DFT results

| Formula | Symmetry | System | Functional | Remark | Result | lab value |
|---|---|---|---|---|---|---|
| HAlO2 | Cmc21 | neutral Al vacancy, 32-atom cell | rev-vdW-DF2 | - | mean outward shift of the defect site's first shell of neighbours 0.150 Å; largest shift of a host atom 0.190 Å | - |
| kesterite-type copper zinc tin sulfide | - | - | rev-vdW-DF2 | - | volume 20 Å³/atom | volume = 20.02 Å³/atom (293 K, diffraction) |
| Ni4AgCuSn2 | R-3m | neutral Cu vacancy, 32-atom cell | GGA-PBEsol | - | mean outward shift of the defect site's first shell of neighbours 0.020 Å; largest shift of a host atom 0.036 Å | - |
| Zn$_2$CdO$_3$ | P3m1 | - | PBEsol+D3 | doubtful: it includes the strain energy of another functional's geometry | formation energy -1.3 eV/atom | - |
| Ag$_4$SrAsSb | R3m | V$_{\mathrm{As}}^{0}$ defect, 28-atom supercell | GGA-PBEsol | - | mean outward shift of the defect site's first shell of neighbours -0.431 Å; largest shift of a host atom 2.008 Å | - |
| Co3InSnS2 | R-3m | - | PW91 | - | calculated widest gap near the Fermi level 0.213 eV; calculated gap between filled and empty levels 0.213 eV | - |
| fluorite-type SrCl2 | Fm-3m | (110) surface, 17.1 Å film | HSE06@PBE | - | electron affinity 1.3 eV | - |
| monoclinic indium monoselenide | C2/m | two-dimensional structure, 3-layer slab | PBE+D3(BJ) | - | electron affinity 4.1 eV | InSe (layered, R3m): electron affinity = 4.45 eV (few layers) |
| InZr$_2$C MAX phase | - | Ga$_{\mathrm{In}}$ defect, 1 of 8 replaced | SevenNet-0 (machine-learned potential) | - | substitution energy -0.1 eV | - |
| rock-salt AlAs | Fm-3m | (001) surface, 10.5 Å film | r²SCAN | - | work function 5.0 eV | - |
| AlGaPAs | Pmm2 | V$_{\mathrm{As}}^{0}$ defect, 32-atom supercell | r2SCANh | doubtful: the moment doesn't fit the electron count, so bands are partly filled on this k-mesh | calculated widest gap near the Fermi level 0.333 eV; calculated gap between filled and empty levels 0.000 eV; net spin moment of the cell 0.749 μB; largest spin moment on one atom 0.063 μB | - |
| Ti$_2$CaSrO$_6$ | I$\bar{4}$2m | - | GGA-PBE | - | calculated widest gap near the Fermi level 2.083 eV; calculated gap between filled and empty levels 2.083 eV | - |
| Ta$_2$YLaO$_8$ | C2 | - | HSE06@PBE | - | calculated widest gap near the Fermi level 5.852 eV; calculated gap between filled and empty levels 5.852 eV | - |
| InGa2Al3P6 | Cm | - | GGA-PBEsol | - | lattice constant a 6.768 Å; lattice constant b 11.73 Å; lattice constant c 6.758 Å | - |
| Cd$_3$Sc | - | (0001)-oriented slab, ≈10 Å thick, Cd → Ag substitution at the outermost Cd sites | LDA | - | calculated band gap 0.0 eV | - |
| Nb3MoO8 | - | sheet | GGA-PBEsol | doubtful | density of states within about 0.4 eV of the Fermi level 0.459 states/eV per atom | - |